DFT results

| crystal | symmetry | theory | remark | calculated bandgap energy [eV] | measured |
|---|---|---|---|---|---|
| TlCl2 | I41/a | HSE06 | - | 3.0 | - |
| MgNi₈Zn₁₁Ge₄ | Cm | HSE06 | - | 0.0 | - |
| RaSc8As4Se6 | P2/m | r²SCAN | - | 0.0 | - |
| Sr₂PaN₃ | C2/m | HSE06 | - | 2.4 | - |
| BaGe | P21/c | HSE06 | - | 0.5 | - |
| NaGdI4 | P2/c | HSE06 | - | 4.0 | - |
| SnSi₉ | I4̄m2 | HSE06 | - | 0.8 | - |
| Ba₂BeAl₂Si₃O₁₂ | R3 | G0W0 with spin-orbit coupling | - | 7.5 | - |
| CdAl₄O₇ | C2/c | G0W0 with spin-orbit coupling | - | 6.1 | - |
| SrZn15S16 | P21 | r2SCANh | - | 3.4 | - |
| Lu₂Si₂O₇ | P4₁2₁2 | HSE06 | - | 7.0 | Lu2Si2O7 (C2/m): optical gap = 7.15 eV (10 K, exciton peak in synchrotron VUV luminescence excitation) |
| Ba₄Zr₂Nb₁₀O₁₇F₂ | I4/mmm | r²SCAN | - | 0.0 | - |
| Ba4Sr4Ca4H5F19 | P-42m | HSE06 | - | 4.8 | - |
| BaPbAl4O8 | Pmn21 | G0W0 with spin-orbit coupling | - | 6.3 | - |
| Sr₄HfTiGe₂O₁₂ | P3₂21 | r²SCAN | - | 3.1 | - |
| TbSiSe₃ | R3̄ | HSE06 | 4f levels left out | 2.2 | - |